Computed values

trigonal BiNiPuO6 (P-31c) by r2SCAN+U → maximum spin moment within an atomic sphere 1.67 μ_B
trigonal MgIrAsO6 (P-31c) by r²SCAN → maximum spin moment within an atomic sphere 0.75 μ_B
tetragonal Na4NpO5 (I4/m) by r2SCAN+U → maximum spin moment within an atomic sphere 1.02 μ_B
monoclinic Ba2SrNpO6 (P2_1/c) by r2SCAN+U → maximum spin moment within an atomic sphere 1.06 μ_B, energy of the lowest competing magnetic order relative to the lowest altermagnetic order -0.5 meV per magnetic atom
rhombohedral Ti3V3Au2 (R32) by r²SCAN → maximum spin moment within an atomic sphere 1.48 μ_B
orthorhombic AgRhF7 (Pnma) by r²SCAN → maximum spin moment within an atomic sphere 0.99 μ_B, energy of the lowest competing magnetic order relative to the lowest altermagnetic order -7.9 meV per magnetic atom
monoclinic MnAl2Br2Cl6 (C2/m) by r2SCAN+U+rVV10 → maximum spin moment within an atomic sphere 4.50 μ_B
tetragonal MgNi2Pt9 (P4/mmm) by r²SCAN → maximum spin moment within an atomic sphere 1.03 μ_B
tetragonal ScCo2RhB (P4/mmm) by r²SCAN → maximum spin moment within an atomic sphere 1.13 μ_B, energy of the lowest competing magnetic order relative to the lowest altermagnetic order -105 meV per magnetic atom
triclinic MgNiP2O7 (P-1) by r2SCAN+U → maximum spin moment within an atomic sphere 1.71 μ_B
tetragonal FrFe2F6 (I4_1/amd) by r2SCAN+U → maximum spin moment within an atomic sphere 3.82 μ_B, splitting between spin-up and spin-down bands averaged over the top 1 eV of filled states 0.070 eV, mean spin-splitting energy over the first 1 eV of the unoccupied bands 0.075 eV, maximum current spin polarization 99 %, energy of the lowest competing magnetic order relative to the lowest altermagnetic order 10 meV per magnetic atom
Rb2FeIF6 (I4/mmm) by r2SCAN+U → maximum spin moment within an atomic sphere 4.01 μ_B
tetragonal La2Co4AlGe3 (P-4m2) by r²SCAN → maximum spin moment within an atomic sphere 1.48 μ_B
orthorhombic Ta4W3Fe (Pmmm) by r²SCAN → maximum spin moment within an atomic sphere 1.59 μ_B
RuAsO4 (I41md) by r²SCAN → maximum spin moment within an atomic sphere 0.53 μ_B, splitting between spin-up and spin-down bands averaged over the top 1 eV of filled states 0.128 eV, mean spin-splitting energy over the first 1 eV of the unoccupied bands 0.017 eV, energy of the lowest competing magnetic order relative to the lowest altermagnetic order 2.8 meV per magnetic atom
cubic ZrMoMn4 (F-43m) by r²SCAN → maximum spin moment within an atomic sphere 3.20 μ_B, energy of the lowest competing magnetic order relative to the lowest altermagnetic order -54 meV per magnetic atom
triclinic Mn8O10Cl3 (P1) by r2SCAN+U → maximum spin moment within an atomic sphere 4.53 μ_B
RuNb3S6 (P6322) by r²SCAN → maximum spin moment within an atomic sphere 0.24 μ_B, splitting between spin-up and spin-down bands averaged over the top 1 eV of filled states 0.005 eV, mean spin-splitting energy over the first 1 eV of the unoccupied bands 0.006 eV, maximum current spin polarization 0.0 %, energy of the lowest competing magnetic order relative to the lowest altermagnetic order 2.9 meV per magnetic atom
TaCoNiPt (Pmmm) by r²SCAN → maximum spin moment within an atomic sphere 0.87 μ_B
orthorhombic LaFe2AsN (Cmcm) by r²SCAN → maximum spin moment within an atomic sphere 2.60 μ_B, energy of the lowest competing magnetic order relative to the lowest altermagnetic order -27 meV per magnetic atom; vs measured: ordered moment 1.7 μB (for Fe, neutron powder diffraction at 300 K)
CuO (C2/m) by r2SCAN+U → maximum spin moment within an atomic sphere 0.66 μ_B; vs measured: CuO (C2/c): ordered moment 0.65 μB (for Cu)
orthorhombic Ag3P2O7 (Imma) by r²SCAN → maximum spin moment within an atomic sphere 0.39 μ_B, splitting between spin-up and spin-down bands averaged over the top 1 eV of filled states 0.037 eV, mean spin-splitting energy over the first 1 eV of the unoccupied bands 0.051 eV, energy of the lowest competing magnetic order relative to the lowest altermagnetic order -4.4 meV per magnetic atom
rhombohedral Na4Y3NpTe8 (R-3m) by r2SCAN+rVV10 → maximum spin moment within an atomic sphere 3.83 μ_B
orthorhombic PbMnPa2O8 (Cmmm) by r²SCAN → maximum spin moment within an atomic sphere 3.25 μ_B